When a slab model of the (101̄0) surface of KSnAs (about 7 Å thick, with antimony in place of the outermost arsenic) is calculated with GGA-PBEsol, the calculated minimum direct energy gap is 0.556 eV. When the (111) surface of Co (space group Fm-3m) (12.0 Å film) is calculated with GGA-PBEsol, the E_surf is 2.45 J/m². In the lab, Co (Fm-3m) shows a mean surface energy of 1.95 J/m² (solid-vapour, near melting point). When the (10-10) surface of Al2InGaO6 (space group P-3m1) (10.9 Å film) is calculated with revPBE, the conduction band minimum below the vacuum level is 3.82 eV. When a neutral Te-on-Bi antisite (site 1 of 3) in BiSbTe2 (space group P3m1) (36-atom cell, from the pure elements) is calculated with PET-OMat-S+D3(BJ) (machine-learned potential), the ΔE_f is 0.93 eV. We ran PET-MAD-S 1.6 (machine-learned potential) on substitutional B on the C site (B_{C}) (next to 6 Ta) in tetratantalum hafnium pentacarbide (space group No. 12) (1 of 15 replaced) and found that its substitution energy is -0.19 eV. When the (101̄0) surface plane of Cu₂InGaO₄ (space group No. 164) (10.9 Å thick film) is calculated with MACE-MPA-0 (machine-learned potential), the E_surf is 0.53 J/m². We ran r²SCAN on the neutral Ti vacancy (V_{Ti}) (site 3 of 3) in Ti₃MoAl₈ (space group No. 38) (36-atom supercell) and found that its mean radial shift ⟨Δr⟩ of the defect's first neighbours (negative if inward) is -0.036 Å and its largest host-atom relaxation distance is 0.080 Å. We ran GLLB-SC on α-tin selenide and found that its calculated minimum direct energy gap is 1.213 eV. When it is measured, the smallest direct gap is 1.07 eV (orthorhombic (GeS-type, Pnma), single crystal, 20 K, photoreflectance). When ordered TiBr₁.₅Cl₂.₅ (space group No. 1) is calculated with rSCAN (remark: doubtful: it includes the strain energy of another functional's geometry), the formation energy referenced to the P2/c phases of TiCl₄ and TiBr₄ is 2.049 meV atom⁻¹. We ran GGA-PBE on Mn₆AlGaC₂ (space group No. 225) and found that its calculated band gap E_g is 0.00 eV. When the (1 0 0) surface plane of ordered Mg₀.₆Zn₀.₄O (space group No. 12) (17.1 Å thick film) is calculated with GGA-PBE, the conduction band minimum below the vacuum level is 3.64 eV. When neutral interstitial O (Oᵢ) in YInN₂ (space group No. 166) (pure-element reservoirs, 28-atom supercell) is calculated with GGA-PBE (remark: doubtful: it includes the strain energy of another functional's geometry), the ΔE_f is 0.58 eV. When substitutional In on the Li site (In_{Li}) in LiB₄Ge (space group No. 47) (1 of 4 replaced) is calculated with GGA-PBE, the substitution energy is 1.52 eV. When YTh₃ (space group No. 221) is calculated with GGA-PBEsol, the electronic density of states near the Fermi level (within about 0.4 eV) is 1.588 states/eV per atom. When SrCdF₄ (space group No. 166) is calculated with HSE06@PBE, the calculated band gap E_g is 6.25 eV. When the (001) surface of Zn2Te3O8 (space group C2/c) (17.3 Å film) is calculated with GGA-PBEsol, the conduction band minimum below the vacuum level is 2.59 eV.